DFT results

When Co4N (P-43m) is calculated with PBEsol, the average DOS within approximately ±0.2 eV of the Fermi level is 1.091 states/eV per atom, the near-E_F spin polarization is -35.65 % and the largest local spin magnetic moment μ_spin is 0.905 μ_B. As measured, Co4N (Pm-3m) has an ordered moment of 1.75 μB (film, for Co, 17 K, polarised neutron reflectivity at 0.5 T).
When AlHf (P-6m2) (-2% [1-100] uniaxial strain) is calculated with PBE, the average DOS within approximately ±0.2 eV of the Fermi level is 1.074 states/eV per atom, the mean carrier speed at the Fermi energy is 3.789 10⁵ m/s, the strain energy per atom is 1.209 meV/atom and the uniaxial normal stress (compression negative) is -0.970 GPa.
When Cd (Fm-3m) is calculated with AM05, the average DOS within approximately ±0.2 eV of the Fermi level is 0.356 states/eV per atom.
We ran WC on Al2AgCo (P4/mmm) and found that its average DOS within approximately ±0.2 eV of the Fermi level is 0.333 states/eV per atom, its near-E_F spin polarization is 7.32 % and its largest local spin magnetic moment μ_spin is 0.526 μ_B.
We ran LDA on Fe3Co (Cmmm) and found that its average DOS within approximately ±0.2 eV of the Fermi level is 1.097 states/eV per atom, its mean carrier speed at the Fermi energy is 2.857 10⁵ m/s, its near-E_F spin polarization is -6.08 % and its largest local spin magnetic moment μ_spin is 2.323 μ_B.
We ran PBEsol on tau-AlMn (P4/mmm) and found that its average DOS within approximately ±0.2 eV of the Fermi level is 0.545 states/eV per atom, its mean carrier speed at the Fermi energy is 4.512 10⁵ m/s, its near-E_F spin polarization is -38.52 % and its largest local spin magnetic moment μ_spin is 2.257 μ_B. In the lab, AlMn (τ, P4/mmm) shows an ordered moment of 1.94 μB (for Mn).
We ran r2SCAN on CuTi (P-6m2) and found that its average DOS within approximately ±0.2 eV of the Fermi level is 1.030 states/eV per atom and its mean carrier speed at the Fermi energy is 3.086 10⁵ m/s.
We ran PBE+D3 on CuZn (P4mm) (constrained to the MgCu lattice) (remark: doubtful) and found that its average DOS within approximately ±0.2 eV of the Fermi level is 0.305 states/eV per atom.